GGA-PBE gives ScMn8Al4 in C2 a volume of 13.3 Å³ per atom.
Experiment gives LaAlO3 (Pm-3m) a volume of 11.11 Å³/atom (diffraction). PBE+D3 gives cubic LaAlO3 in Pm-3m a volume of 11.0 Å³ per atom.
GGA-PBEsol gives Hf7V in P-6m2 (-2% biaxial strain in the (0001) plane) (remark: doubtful) a volume of 20.3 Å³ per atom.
PET-OMAD-S (machine-learned potential) predicts that ordered Cd0.25Mg0.75S0.5Se0.5 in P3m1 has a volume of 24.8 Å³ per atom.
PET-OMAD-S (machine-learned potential) gives IrPdGe in P4/nmm a volume of 15.4 Å³ per atom.
Measurements on GaAs (F-43m) find a volume of 22.59 Å³/atom (diffraction). GGA-PBEsol gives wurtzite GaAs in P63mc a volume of 22.7 Å³ per atom.
GGA-PBE gives InCuO in C2/m a volume of 17.6 Å³ per atom.
GFN1-xTB (tight binding) gives ordered Ge0.3125Si0.6875 in Pm (-2% biaxial strain parallel to (010)) a volume of 22.1 Å³ per atom.
GGA-PBE gives Ga3Sb2As in Imm2 a volume of 27.9 Å³ per atom.
PET-MAD-S 1.6 (machine-learned potential) gives Ag2I3 in R-3c (pressure: 3 GPa) a volume of 29.6 Å³ per atom.
SevenNet-0 (machine-learned potential) predicts that ordered Sn0.25Ge0.25Si0.5O2 in C2 has a volume of 16.3 Å³ per atom.
Experiment gives unstrained ZnV2O6 (C2) a volume of 11.07 Å³/atom (diffraction). GGA-PBEsol predicts that brannerite-type ZnV2O6 (uniaxial [010] strain of -1.2%) has a volume of 10.9 Å³ per atom.